wurtzite-stannite CdCu₂SiS₄, Te substituting for S (site 2 of 3), 1 in 16; DD-RSH-CAM; computed widest band gap in the vicinity of the Fermi level: 2.528 eV; computed energy of the lowest unoccupied state relative to the highest occupied state: 2.528 eV; vs lab value: undoped CdCu2SiS4 (wurtz-stannite, Pmn21): band gap = 2.45 eV (300 K, indirect)
Al₃CoRu₂(112̄0) (space group P3̄m1), 10.4 Å film; HSE06 hybrid DFT; density of states within about 0.2 eV of the Fermi energy: 0.287 states/eV per atom; electron spin polarization in an energy window around EF: -3.04 %; largest on-site spin moment: 2.013 Bohr magnetons
Rh8AlGa7 (space group R3); r2SCAN meta-GGA; mass density: 9.938 g/cm3; mean nearest-neighbour (NN) spacing: 2.515 angstrom; lattice parameter along the a axis: 6.816 angstrom; c-axis length: 16.68 angstrom; mean nearest-neighbour (NN) distance of aluminum for a coordination number of 13: 2.759 angstrom; mean nearest-neighbour (NN) distance of gallium for a coordination number of 13: 2.768 angstrom
RhMg₂ (space group I4/mcm), Li substituting for Mg, 1 in 16; r2SCAN meta-GGA; lattice parameter along the a axis: 6.137 angstrom; c-axis length: 5.809 angstrom; ⟨dNN⟩ (dopant site, 4-fold coordination): 2.669 angstrom; volume change per atom: -0.849 %
Al₆MoNb(010) (space group C2/m), 9.7 Å film; r2SCAN meta-GGA; surface energy γ: 1.93 J m-2
ScWN3 (space group P21/m), (010) surface, 6.9 Å film; optB88-vdW (remark: doubtful: it includes the strain energy of another functional's geometry); surface energy γ: 1.51 J m-2
La5Pb3Se (space group P63/mcm), neutral C interstitial, 36-atom cell, from the pure elements; DFT (PBEsol); ΔEf: 1.50 eV
B8 magnesium telluride, Cr substituting for Mg, 1 in 24; DFT (PBEsol); total magnetization of the cell: 4 Bohr magnetons; largest on-site spin moment: 3.698 Bohr magnetons
AlPd₇Ge₂(100) (space group I4/mmm), 8.0 Å film; HSE06 hybrid DFT; computed electronic band gap: 0.00 eV
Ni4PdAg3 (space group Fmmm); DFT (PBEsol); density of states within about 0.4 eV of the Fermi energy: 1.432 states/eV per atom; electron spin polarization in an energy window around EF: -44.36 %; largest on-site spin moment: 0.438 Bohr magnetons; energy of mixing ΔE_mix (reference states: Pd₅Ag₃ and Ni₅Ag₃, both in space group Fmmm): 12.24 meV/atom
AgCd2InS4 (space group Cm), Sb substituting for Cd (site 2 of 2), 1 in 8; DFT (PBEsol); computed widest band gap in the vicinity of the Fermi level: 0.486 eV; computed energy of the lowest unoccupied state relative to the highest occupied state: 0.000 eV
rocksalt hafnium(III) nitride, Li substituting for Hf, 25% Li; r2SCAN meta-GGA; lattice parameter along the a axis: 4.441 angstrom; ⟨dNN⟩ (dopant site, 6-fold coordination): 2.220 angstrom; volume change per atom: -4.634 %
zirconium disilicide (ZrSi₂) (space group C2/c), Zn substituting for Si (next to 2 Si and 6 Zr), 1 in 20; MACE-MPA-0 (machine-learned potential); energy of substitution: 0.64 eV
Cs2AuH5 (space group I4mm), (100) surface, 15.5 Å film; r2SCAN meta-GGA; ionization potential (IP): 3.21 eV
Zn₉AgIr₂ (space group P4/mmm); HSE06 hybrid DFT; density of states within about 0.4 eV of the Fermi energy: 0.232 states/eV per atom
beta-plumbous oxide (space group Pbcm); SevenNet-l3i5+D3(BJ) (machine-learned potential); cell volume per atom: 19.6 Å³/atom; vs lab value: volume = 19.08 Å³/atom (diffraction)
CdZnS2 (space group Pna21); HSE06 hybrid DFT; lattice parameter along the a axis: 6.903 angstrom; cell length b: 8.015 angstrom; c-axis length: 6.523 angstrom; mass density: 4.452 g/cm3; mean nearest-neighbour (NN) spacing: 2.398 angstrom; shortest interatomic distance d_min: 2.349 angstrom
CrPtPd6 (space group P4/mmm), Ag substituting for Pt, 1 in 4; HSE06 hybrid DFT; energy of substitution: -0.07 eV
Pt₂HfS₆ (space group R3̄); HSE06+D3; cell volume per atom: 20.6 Å³/atom
Sc3Sn3Si2 (space group P-62m); DFT (PBEsol) (remark: doubtful: the cell and its end members may not have kept one structure); energy of mixing ΔE_mix (reference states: Sc₃Si₅ and Sc₃Sn₅, both in space group P6̄2m): 26.51 meV/atom
NiPt3Ag5 (space group Imm2); DFT (PBEsol); formation enthalpy: 0.06 eV per atom
ZnMgS₂ (space group P4̄m2), In substituting for Mg, 1 in 8; r2SCAN meta-GGA; total magnetization of the cell: 0.926 Bohr magnetons; largest on-site spin moment: 0.235 Bohr magnetons
hP12-tungsten diboride, Au substituting for W, 25% Au; HSE06 hybrid DFT; density of states within about 0.4 eV of the Fermi energy: 0.214 states/eV per atom
TiVGe (space group I4/mmm), (001) surface, 13.8 Å film; r2SCAN+D3(BJ); density of states within about 0.2 eV of the Fermi energy: 0.714 states/eV per atom
Bi₂AuCa (space group P4/nmm), neutral Au vacancy, 32-atom cell; r2SCAN meta-GGA; average outward displacement of the defect's nearest neighbors: -0.049 angstrom; maximum atomic displacement in the host lattice: 0.084 angstrom
PbSn₃Zn₂Rh₈Fe₂ (space group I4/mmm); DFT (PBEsol); cell volume per atom: 14.9 Å³/atom
PdPt₂Fe₃ (space group P4/mmm); DFT (PBEsol); cell volume per atom: 13.3 Å³/atom
PtMnSe₂S₂ (space group P2/m); SCAN+rVV10 (remark: not the ground state); formation enthalpy: -0.61 eV per atom
Li2ClBr (space group P-4m2), Te substituting for Br, 1 in 8; r2SCAN meta-GGA; lattice parameter along the a axis: 3.994 angstrom; c-axis length: 5.740 angstrom; ⟨dNN⟩ (dopant site, 4-fold coordination): 2.746 angstrom; volume change per atom: 2.085 %
UCo5Si3 (space group P4/mmm); r2SCAN meta-GGA; density of states within about 0.4 eV of the Fermi energy: 0.727 states/eV per atom; electron spin polarization in an energy window around EF: 40.32 %; largest on-site spin moment: 1.889 Bohr magnetons
SrBa₂S₃(101̄0) (space group P3̄m1), 7.6 Å film; HSE06 hybrid DFT; computed electronic band gap: 3.11 eV
AlGaInSb₃ (space group Pm), neutral antisite In on the Ga sublattice (site 1 of 2), 48-atom cell; r2SCAN meta-GGA; computed widest band gap in the vicinity of the Fermi level: 0.545 eV; computed energy of the lowest unoccupied state relative to the highest occupied state: 0.545 eV